Computed values

- face-centered cubic Rh: r2SCAN+rVV10 volume per atom 13.6 A^3/atom; vs experiment: volume 13.75 Å³/atom (diffraction)
- Ti2Mn (Fd-3m, No. 227): r2SCAN meta-GGA volume per atom 15.6 A^3/atom
- MnPdSeO6 (P-31c, No. 163): r2SCAN+U volume per atom 10.9 A^3/atom
- alpha-BiB3O6: HSE06 hybrid DFT volume per atom 11.9 A^3/atom; vs experiment: volume 11.13 Å³/atom (diffraction)